Simulation summary

Task: estimate the r2SCAN+SOC result for Al3 Cu1 Sn2 Zr3 (space group #189) (remark: doubtful: the average over energy may be far from the value at the Fermi level itself, and can even change the other way).
Answer: DOS near E_F (about ±0.2 eV) 0.212 states/eV per atom

Task: estimate the EAM (force field) result for TiAu4 (space group I4/m) (-1.5% uniaxial strain along [100]).
Answer: strain energy per atom 0.524 meV atom⁻¹ and uniaxial stress (tension positive) -0.645 GPa

Q: What does HSEsol+SOC give for Al1 La1 Pt1 (space group #129)?
A: The DOS near E_F (about ±0.2 eV) is 0.501 states/eV per atom.

Task: estimate the r2SCAN result for Br4 Cl2 Cs1 Li1 Sn1 (space group #5).
Answer: electron effective mass m* 1.05 mₑ

Q: What does HSE06 give for Rh5 Ti1 (space group #65) (remark: without LO-TO splitting)?
A: The highest optical phonon frequency at Γ is 270 cm^-1.

Task: estimate the r2SCAN+SOC result for Ca2Au (space group Cmce) (+1% uniaxial strain along [100], other dimensions held).
Answer: DOS near E_F (about ±0.2 eV) 0.768 states/eV per atom

Q: What does MGGAC give for Ga2InAsS3 (space group Cm)?
A: The hole eff. mass (directional harmonic avg.) is 0.881 mₑ.

Q: What does CHGNet 0.3.0+D3(BJ) (machine-learned potential) give for Na2AuCoO4 (space group Cm) (remark: doubtful: it relaxed to a cell whose proportions differ from the given one's by over 8%)?
A: The bulk modulus is 44 GPa.

Q: What does r2SCAN+D3(BJ) give for 3R-WS2 (space group #160) (+1.2% strain applied along the [1-100] axis) (remark: without LO-TO splitting)?
A: The highest optical phonon frequency at Γ is 436 cm^-1.
In experiments on WS2 (P63/mmc), the highest zone-centre phonon is 438 cm⁻¹ (at 300 K, by infrared reflectance, on a pressed pellet).

Q: What does HSE06 give for Ba1 Cu2 Ni1 (space group #160)?
A: The formation enthalpy is 0.01 eV per atom.

Task: estimate the r2SCAN+rVV10 result for Hf1 Ir1 Ni1 Pt1 (space group #47).
Answer: formation enthalpy -0.85 eV per atom

Task: estimate the r2SCAN result for In1 N4 Sc2 Y1 (space group #123) (under biaxial strain of +2% in the (001) plane) (remark: without LO-TO splitting).
Answer: highest optical phonon frequency at Γ 551 cm^-1

Task: estimate the PBEsol result for MgRuGa (space group Pmmm).
Answer: bulk modulus 108 GPa

Q: What does MS-B86bl give for YGaSi2 (space group P4/mmm) (on the lattice of YGaAl2)?
A: The DOS near E_F (about ±0.2 eV) is 0.360 states/eV per atom.

Q: What does PBEsol give for Fr3 Se1 Te1 (space group #174)?
A: The C33 is 19.16 GPa, the C44 is 7.80 GPa, the Hill-averaged Poisson ratio is 0.301, the polycrystalline longitudinal sound velocity is 1.886 km/s, the polycrystalline transverse sound velocity is 1.006 km/s and the Debye characteristic temperature from elastic data is 91.99 K.

Q: What does LAK give for Nb1 O4 Sc1 (space group #14) (remark: doubtful)?
A: The electron effective mass m* is 0.74 mₑ.